Calculations on zinc-blende GaP in F-43m with DFT (LDA) yield a computed widest gap near the Fermi level of 1.446 eV and a computed gap between filled and empty levels of 1.446 eV. Measurements on it find a band gap of 2.26 eV (300 K).
With DFT-HSE06, we obtain for RbNbS3 in Cm a computed widest gap near the Fermi level of 1.755 eV and a computed gap between filled and empty levels of 1.755 eV.
With EV93, we obtain for Cd4ZnTe5 in Cm a computed widest gap near the Fermi level of 1.301 eV and a computed gap between filled and empty levels of 1.301 eV. Experimentally, Cd0.8Zn0.2Te (alloy, F-43m) has an optical gap of 1.57 eV (300 K, transmission cut-on energy, optical transmission).
With DFT-r2SCAN, we obtain for Bi incorporated on the Ge sublattice in Ag2HgGeSSe3 in Cm (site fraction 1/4) a computed widest gap near the Fermi level of 0.221 eV and a computed gap between filled and empty levels of 0.000 eV.
Calculations on In incorporated on the Pb sublattice in MgPbF6 in R-3 (site fraction 1/4) with DD-RSH-CAM (remark: doubtful: the run may have ended in a false, metastable or unconverged electronic or spin state) yield a computed widest gap near the Fermi level of 6.524 eV, a computed gap between filled and empty levels of 0.000 eV and a largest spin moment on one atom of 0.179 μB.
With DFT-HSE06, we obtain for a neutral Pb vacancy (site 3 of 3) in Pb5Sn2S7 in P-1 (28-atom cell) a computed widest gap near the Fermi level of 0.403 eV and a computed gap between filled and empty levels of 0.000 eV.
With DSH, we obtain for Ta incorporated on the Y sublattice in Y2Si2O7 (YDS) in P2_1/m (site fraction 1/8) a computed widest gap near the Fermi level of 4.579 eV, a computed gap between filled and empty levels of 3.998 eV, a net spin moment of the cell of 2 μB and a largest spin moment on one atom of 1.096 μB.
Calculations on Ge incorporated on the Ga sublattice (site 2 of 2) in Ga4Al3As7 in P1 (site fraction 1/8) with rev-vdW-DF2 yield a computed widest gap near the Fermi level of 0.646 eV and a computed gap between filled and empty levels of 0.000 eV.
Calculations on As incorporated on the N sublattice (site 2 of 6) in ScGa5N6 in P3m1 (site fraction 1/18) with DD-RSH-CAM yield a computed widest gap near the Fermi level of 2.463 eV and a computed gap between filled and empty levels of 2.463 eV.
Calculations on ordered Hf0.5Zr0.25Ti0.25O2 in Pm with AM05 yield a computed widest gap near the Fermi level of 2.258 eV and a computed gap between filled and empty levels of 2.258 eV.
Calculations on Ge incorporated on the Te sublattice in stannite Cu2CdSiTe4 in I-42m (dopant: Ge, 12.5%) with DFT-HSE06 yield a computed widest gap near the Fermi level of 0.406 eV and a computed gap between filled and empty levels of 0.000 eV.
Calculations on 3C-carborundum in F-43m with DFT-HSE06 yield a computed widest gap near the Fermi level of 2.227 eV and a computed gap between filled and empty levels of 2.227 eV. In experiments on it, the band gap is 2.39 eV (cubic, 300 K).
Calculations on neutral Al on the Sb site in ordered AlP0.25As0.25Sb0.5 in Amm2 (calculated in a cell of 48 atoms) with DD-r²SCANH (remark: doubtful) yield a computed widest gap near the Fermi level of 0.293 eV and a computed gap between filled and empty levels of 0.293 eV.
Calculations on CaAg2GeF8 in Cmmm with DFT-HSE06 yield a computed widest gap near the Fermi level of 3.675 eV and a computed gap between filled and empty levels of 3.675 eV.
Calculations on Cl substituting for O (1-fold site) in BaSrS2O8 in P-3m1 (1 in 24) with DD-r²SCANH (remark: doubtful) yield a computed widest gap near the Fermi level of 5.126 eV.
Calculations on Sb incorporated on the Te sublattice (4-fold site) in Ca2NiTe4O10Cl2 in P-1 (site fraction 1/8) with DFT-HSE06 yield a computed widest gap near the Fermi level of 1.829 eV, a computed gap between filled and empty levels of 1.829 eV, a net spin moment of the cell of 3 μB and a largest spin moment on one atom of 1.715 μB.
With DFT-r2SCAN, we obtain for Mo incorporated on the Cr sublattice in scheelite-type strontium chromate(VI) (site fraction 1/4) a computed widest gap near the Fermi level of 2.845 eV and a computed gap between filled and empty levels of 2.845 eV. Experiment gives undoped SrCrO4 (P21/c) a band gap of 2.44 eV (powder, UV-visible diffuse reflectance).
Calculations on CoTeBr in Cm with evGW0@r²SCAN yield a computed widest gap near the Fermi level of 1.732 eV and a computed gap between filled and empty levels of 1.732 eV.
With r²SCAN0, we obtain for In3Al3PSb5 in P3m1 a computed widest gap near the Fermi level of 1.155 eV and a computed gap between filled and empty levels of 1.155 eV.
With evGW@r²SCAN, we obtain for InGa3Al2N6 in C222 a computed widest gap near the Fermi level of 3.439 eV and a computed gap between filled and empty levels of 3.439 eV.
Calculations on KMgTlSiTe4 in I222 with mBEEF yield a computed widest gap near the Fermi level of 2.078 eV and a computed gap between filled and empty levels of 2.078 eV.
With DFT (LDA), we obtain for a neutral Te-on-Sb antisite in a sheet of SnBiSbTe4 (28-atom cell) (remark: doubtful: the moment doesn't fit the electron count, so bands are partly filled on this k-mesh) a computed widest gap near the Fermi level of 0.237 eV and a computed gap between filled and empty levels of 0.000 eV.
With DFT (LDA), we obtain for KBaHgSb in F-43m a computed widest gap near the Fermi level of 0.801 eV and a computed gap between filled and empty levels of 0.801 eV.
With DFT-HSE06, we obtain for a neutral O vacancy (site 2 of 2) in MgV2ZrO6 in R3 (calculated in a cell of 40 atoms) (remark: doubtful) a computed widest gap near the Fermi level of 1.029 eV.
Calculations on a neutral Zn vacancy (site 3 of 4) in ZnBiO3 in P-1 (calculated in a cell of 40 atoms) with DFT-HSE06 yield a computed widest gap near the Fermi level of 1.440 eV and a computed gap between filled and empty levels of 0.000 eV.
With DFT-HSE06, we obtain for Sc incorporated on the Ta sublattice in TaO2 (tantalum(IV) oxide) in I4_1/a (site fraction 1/8) a computed widest gap near the Fermi level of 2.677 eV and a computed gap between filled and empty levels of 0.000 eV. As measured, TaO2 (P42/mnm) has a band gap of 0.3 eV (film, spectroscopic ellipsometry).
Calculations on akimotoite (magnesium metasilicate) with DD-RSH-CAM yield a computed widest gap near the Fermi level of 10.49 eV and a computed gap between filled and empty levels of 10.49 eV. In the lab, MgSiO3 (enstatite, Pbca) shows a band gap of 8.8 eV (300 K, normal-incidence specular reflectance).
With HSE12, we obtain for Sr incorporated on the K sublattice in K2H2FeOF5 in C2/c (site fraction 1/8) a computed widest gap near the Fermi level of 4.592 eV, a computed gap between filled and empty levels of 0.067 eV, a net spin moment of the cell of 19 μB and a largest spin moment on one atom of 4.293 μB.
Calculations on MgCd6Te7 in Imm2 with DD-r²SCANH+SOC yield a computed widest gap near the Fermi level of 1.678 eV and a computed gap between filled and empty levels of 1.678 eV.
Calculations on Si substituting for Sn in SnGe6 in P-1 (1 in 4) with DFT-HSE06 yield a computed widest gap near the Fermi level of 0.502 eV and a computed gap between filled and empty levels of 0.502 eV.
Calculations on Tl incorporated on the Pb sublattice in CsPbCO3F in P-6m2 (site fraction 1/6) with AM05 (remark: doubtful: the cell's symmetry or starting geometry may have kept it from a lower structure) yield a computed widest gap near the Fermi level of 2.915 eV and a computed gap between filled and empty levels of 0.000 eV. Measurements on undoped CsPbCO3F (P-6m2) find a band gap of 4.1 eV (experimental value quoted from Tran et al. 2014).
With DFT-HSE06, we obtain for neutral Ge on the P site (site 2 of 3) in CuGe2P3 in Cc (calculated in a cell of 36 atoms) a computed widest gap near the Fermi level of 0.596 eV and a computed gap between filled and empty levels of 0.000 eV. As measured, undoped CuGe2P3 (phase not stated) has a band gap of 0.9 eV (298 K).